First-principles data

| formula | space group | system | observed | functional | remark | result |
|---|---|---|---|---|---|---|
| Cu2GaAlO4 | P-6m2 | - | - | r2SCAN | without LO-TO splitting | highest zone-center phonon frequency 844 cm⁻¹ |
| orthorhombic HfSnO4 | Cmmm | - | - | PBEsol | - | lowest optical phonon at the zone centre (negative if imaginary) 119.2 cm⁻¹; mean lattice thermal conductivity at 300 K 30.73 W/(m K); mean lattice thermal conductivity at 300 K with a single isotope of each element 31.29 W/(m K) |
| Ni2In-type Zr2Al | - | - | - | SCAN+rVV10 | - | density of states within about 0.2 eV of the Fermi level 0.867 states/eV per atom |
| rhombohedral AuAlS2 | R-3m | - | - | r2SCAN+D3(BJ) | - | volume 19.0 Å³ per atom |
| B2 ruthenium monoaluminide | - | - | Poisson's ratio = 0.28 (polycrystal, experimental column of Table 8) | PBEsol | - | Poisson's ratio (Hill average) 0.279; longitudinal speed of sound in a polycrystal 6.807 km/s; transverse speed of sound in a polycrystal 3.771 km/s; elastic Debye temperature 529.5 K |
| SrLaNi2N2 | P-4m2 | - | - | PET-OMat-S (machine-learned potential) | - | lowest optical phonon at the zone centre (negative if imaginary) 95.49 cm⁻¹ |
| trigonal Ca2CdZn3Te6 | P3m1 | - | - | PBEsol+D3 | - | hole mass (harmonic mean over directions) 0.299 m_e |
| monoclinic magnesium chromate(VI) (MgCrO4) | P21/c | - | - | PBEsol | - | shear modulus (Hill average) 5.03 GPa; Young's modulus (Hill average) 12.66 GPa; Poisson's ratio (Hill average) 0.258; longitudinal speed of sound in a polycrystal 3.099 km/s; transverse speed of sound in a polycrystal 1.769 km/s |
| monoclinic CdMg3ZnS2Te3 | Cm | -0.8% equibiaxial strain in (001) | - | PBEsol | - | energy relative to the unstrained cell 0.637 meV/atom; mean in-plane stress, positive in tension -0.460 GPa |
| rhombohedral MgLaAg2 | R-3m | - | - | PET-OMAD-S (machine-learned potential) | - | shear modulus (Hill average) 18.13 GPa; Young's modulus (Hill average) 48.77 GPa; elastic constant C11 84.00 GPa; elastic constant C12 44.71 GPa; elastic constant C13 37.14 GPa; elastic constant C33 70.06 GPa |
| hexagonal Ti4SbN2S | P-6m2 | - | - | HSE12s | - | volume 13.0 Å³ per atom |
| TaGe2 | P6222 | at 5 GPa | TaGe2 (CrSi2 type, P6222) at ambient pressure: a = 4.948 Å, density = 11.392 g/cm³ (X-ray density) | r2SCAN | - | lattice constant a 4.913 Å; lattice constant c 6.703 Å; density 11.60 g/cm³; mean distance to the nearest neighbour 2.639 Å; shortest distance from Ge to its first shell of neighbours 2.632 Å; longest distance from Ge to its first shell of neighbours 2.864 Å |
| ZrO2 | Pca21 | +2.4% shear strain between [001] and [010] | unstrained ZrO2 (monoclinic, P21/c): highest zone-centre phonon = 753 cm⁻¹ (powder, Raman spectroscopy) | PBEsol | without LO-TO splitting | highest zone-center phonon frequency 712 cm⁻¹ |
| monoclinic LaLuTa2O8 | C2 | - | - | r2SCAN | - | lowest optical phonon at the zone centre (negative if imaginary) 97.38 cm⁻¹; mean electronic relative permittivity 4.366; long-wavelength refractive index (mean over directions) 2.090 |
| hexagonal YSH | P-6m2 | -1.6% equibiaxial strain in (11-20) | - | AM05 | - | energy relative to the unstrained cell 5.458 meV/atom; mean in-plane stress, positive in tension -3.804 GPa |
| cubic Ti6CuPd | Pm-3 | - | - | EAM (force field) | without LO-TO splitting | highest zone-center phonon frequency 417 cm⁻¹ |
| trigonal Hf6CO2 | P-31m | - | - | r2SCAN | - | formation energy -1.47 eV per atom |
| rhombohedral Pb3SiO8 | R-3 | - | - | optB86b-vdW | doubtful: the gap is so narrow that the bands may be crossed or inverted | calculated smallest direct gap 0.316 eV |
| tetragonal Cd3Mn2SeTe4 | I-4m2 | - | - | PET-OMat-S+D3(BJ) (machine-learned potential) | not the ground state | elastic constant C44 17.23 GPa; Poisson's ratio (Hill average) 0.372; longitudinal speed of sound in a polycrystal 3.268 km/s; transverse speed of sound in a polycrystal 1.473 km/s; elastic Debye temperature 156.5 K |
| tetragonal Ti3C2N | I4/mmm | keeping the Zr3C2N lattice | - | r2SCAN | - | mean distance to the nearest neighbour 2.326 Å; mean distance from the Ti site to its 6 nearest neighbours 2.336 Å |
| Zr2FeHg | P4/mmm | - | - | PBEsol | - | net magnetic moment 0.13 μB per atom |
| orthorhombic KRbAg2O4 | Amm2 | - | - | MACE-MPA-0 (machine-learned potential) | - | shear modulus (Hill average) 14.33 GPa; Young's modulus (Hill average) 37.29 GPa; highest zone-centre vibration of the computed cell 528.0 cm⁻¹; energy of mixing from RbAgO2 and KAgO2 in the Cmcm structure 1.938 meV/atom; Poisson's ratio (Hill average) 0.301; longitudinal speed of sound in a polycrystal 3.566 km/s |
| trigonal RbCdInF6 | P312 | - | - | HSE06+BSE | - | binding energy of the lowest direct exciton 1.943 eV; energy of the lowest bright exciton 4.577 eV; refractive index at 589 nm with excitons 1.502 |
| rhombohedral Li2AuInCl6 | R3 | - | - | optB88-vdW | - | volume 22.0 Å³ per atom |